Crystal	Space group	Theory	Cell length a [Å]	Length of lattice vector c [Å]	lab value
In6ReO12	R-3	r2SCAN	9.528	8.928	a = 9.492, c = 8.933 Å (single crystal, single-crystal X-ray diffraction)